With DFT-r2SCAN, we obtain for Li2CN2 in #139 (-1% uniaxial strain along [001]) an electron effective mass of 0.74 electron masses.
Measurements on InGaP2 (alloy, F-43m) find an electron mass of 0.092 m_e (film, optically detected cyclotron resonance). Calculations on InGaP2 in P3m1 (on the lattice of InAlP2) with r2SCAN+rVV10 yield an electron effective mass of 0.12 electron masses.
Calculations on Sr2ZnN2 in #139 with TASK yield an electron effective mass of 0.61 electron masses.
Calculations on AlBPSb in #156 with DFT-PBEsol yield an electron effective mass of 0.27 electron masses.
Calculations on cristobalite-type BAsO4 in #82 (at 3 GPa) with DFT-PBEsol yield an electron effective mass of 0.66 electron masses.
In experiments on BP (zincblende, F-43m), the electron mass is 0.67 m_e (300 K). With GFN1-xTB (tight binding), we obtain for wurtzite BP (remark: doubtful) an electron effective mass of 0.55 electron masses.
With DFT-PBEsol, we obtain for Na2O in #225 (at 10 GPa) an electron effective mass of 0.34 electron masses.
With DFT-r2SCAN, we obtain for cubic perovskite RbZnF3 an electron effective mass of 0.44 electron masses.
Experimentally, AlAs (F-43m) has an electron mass of 0.71 m_e (density-of-states, X minimum). Calculations on zinc-blende AlAs in F-43m with DFT (LDA) yield an electron effective mass of 0.31 electron masses.
Experiment gives unstrained ZnSe (zincblende, F-43m) an electron mass of 0.14 m_e. With DFT-PBEsol, we obtain for zinc-blende ZnSe in F-43m (+1.5% biaxial strain in the (001) plane) an electron effective mass of 0.09 electron masses.
Calculations on wurtzite AlN in #186 (+2% biaxial strain in the (0001) plane, other dimensions held) with r2SCAN+rVV10 yield an electron effective mass of 0.30 electron masses.
With DFT-PBE, we obtain for B1 SrSe (+1.5% uniaxial strain along [001], other dimensions held) (remark: doubtful) an electron effective mass of 0.37 electron masses.